First-principles data

Task: estimate the r²SCAN+D3(BJ) result for W₄SeS₇ in Cm ((100) biaxial strain, ε = -2%).
Answer: calculated band gap E_g 1.18 eV

Q: What does DFT (PBEsol) give for normal spinel magnesium orthotitanate (external pressure of 2.5 GPa)?
A: The calculated band gap E_g is 4.58 eV.

When AgInO2 (R-3m) is measured, the band gap is 1.9 eV (α, delafossite).
Task: estimate the LDA (VWN) result for delafossite silver indium oxide in R3̄m (remark: doubtful: the gap is so narrow that the bands may be crossed or inverted).
Answer: calculated band gap E_g 0.12 eV

Q: What does GW (G0W0 from LDA) give for HZO (HfZrO₄) in P4̄m2 (+3% strain applied along the [001] axis)?
A: The calculated band gap E_g is 6.14 eV.

Measurements on ZrSSe (P-3m1) find a band gap of 1.46 eV (single crystal, n-type, approximate).
Q: What does DFT-LDA give for ZrSSe in P3m1?
A: The calculated band gap E_g is 0.24 eV.

Measurements on unstrained InP (cubic (-43m), F-43m) find a band gap of 1.35 eV.
Task: estimate the r²SCAN0 result for ZB indium phosphide ((001) biaxial strain, ε = +2.4%).
Answer: calculated band gap E_g 2.08 eV

Experiment gives Os (P63/mmc) at ambient pressure a band gap of 0 eV (a metal, no gap).
Task: estimate the DFT (PBEsol) result for Os in P63/mmc (at 7.5 GPa).
Answer: calculated band gap E_g 0.00 eV

Measurements on unstrained Sb (amorphous) find a band gap of 0.1 eV.
Q: What does DFT (PBE) give for rhombohedral antimony (+2.4% (0001) biaxial strain, out-of-plane dimension fixed)?
A: The calculated band gap E_g is 0.00 eV.

Task: estimate the HSE06@PBE result for a sheet of InBiSTe₂.
Answer: calculated band gap E_g 1.06 eV

Task: estimate the DFT-LDA result for Al₂AsSb in P4̄m2.
Answer: calculated band gap E_g 0.62 eV

Experimentally, HfSiO4 (amorphous) has a band gap of 6.0 eV.
Q: What does r2SCAN meta-GGA give for hafnium silicate (HfSiO₄) in Pmma?
A: The calculated band gap E_g is 4.80 eV.

Task: estimate the DFT (PBE) result for ZrPtS₄ in P2/m.
Answer: calculated band gap E_g 0.59 eV

Q: What does PBE0 give for Li₆PBi in P6̄m2 ((0001) biaxial strain, ε = -1.5%)?
A: The calculated band gap E_g is 1.21 eV.

Experiment gives WSi2 (hexagonal, P6222) a band gap of 0.4 eV (film, thermal gap from intrinsic region above 800 K, metastable phase, sheet resistivity vs temperature).
Q: What does DFT (PBEsol) give for tetragonal WSi2 in I4/mmm (-0.5% biaxial strain in the (100) plane)?
A: The calculated band gap E_g is 0.00 eV.

Measurements on CaMnO3 (Pnma) find an optical gap of 1.55 eV (at room temperature, from the onset of optical conductivity).
Task: estimate the DFT-LDA result for CaMnO3 in Pnma (spins ferromagnetic).
Answer: calculated band gap E_g 0.17 eV

Task: estimate the DFT (PBE) result for Al3As2Sb in Imm2.
Answer: calculated band gap E_g 1.07 eV

Task: estimate the DFT (PBE) result for Sn₃SiGe₂ in Imm2 ((001) biaxial strain, ε = -2%).
Answer: calculated band gap E_g 0.00 eV

Q: What does DFT-LDA give for K₃ScI₆ in Fm3̄m?
A: The calculated band gap E_g is 2.21 eV.

Task: estimate the HSE06@PBE result for cubic perovskite AgMgF₃ in Pm3̄m.
Answer: calculated band gap E_g 4.08 eV

Experimentally, BaTiO3 (P4mm) has a band gap of 3.2 eV (undoped).
Q: What does HSE06 hybrid DFT give for tetragonal barium titanate (with the lattice vectors of PbTiO₃)?
A: The calculated band gap E_g is 3.39 eV.

Q: What does r2SCAN meta-GGA give for LiLaNb2O7 in I-4m2?
A: The calculated band gap E_g is 2.05 eV.

Experimentally, CrVO4 (Cmcm) has a band gap of 2.62 eV (orthorhombic CrVO4-type (phase III), powder, 300 K, optical absorption).
Task: estimate the HSE06 hybrid DFT result for orthorhombic chromium vanadate.
Answer: calculated band gap E_g 3.11 eV

Task: estimate the DFT (PBEsol) result for AlNO4 in P3121.
Answer: calculated band gap E_g 5.51 eV

When unstrained SiO2 (quartz, P3121) is measured, the band gap is 9.0 eV (approximate).
Task: estimate the HSE06@PBE result for high quartz (silica) ((101̄0) biaxial strain, ε = +3%).
Answer: calculated band gap E_g 7.17 eV

Q: What does PBEsol+SOC give for a sheet of Mo₂S₃Se?
A: The calculated band gap E_g is 1.52 eV.

In the lab, Fe2B (I4/mcm) shows a band gap of 0 eV (a metal, no gap).
Q: What does DFT-LDA give for diiron boride (Fe₂B) in I4/mcm (ferromagnetic configuration)?
A: The calculated band gap E_g is 0.00 eV.

Task: estimate the HSE06@PBE result for rubidium trisulfide (Rb₂S₃) in Cmc2₁.
Answer: calculated band gap E_g 2.32 eV

Q: What does DFT (PBEsol) give for Pb6PAs3 in R-3m (+1% biaxial strain in the (0001) plane)?
A: The calculated band gap E_g is 0.00 eV.

Q: What does DFT-LDA give for Al₃PAs₂ in P3m1 ((0001) biaxial strain, ε = +0.5%)?
A: The calculated band gap E_g is 1.32 eV.

In experiments on Cu2HgI4 (I-42m), the band gap is 1.96 eV (film, optical measurement).
Task: estimate the DFT-LDA result for beta-copper(I) tetraiodomercurate(II) ((100) biaxial strain, ε = +1.2%).
Answer: calculated band gap E_g 0.76 eV

Q: What does DFT (PBE) give for Ga₂NCl in P3m1?
A: The calculated band gap E_g is 0.00 eV.

Q: What does DFT (PBEsol) give for glaserite K₃NaS₂O₈?
A: The calculated band gap E_g is 5.48 eV.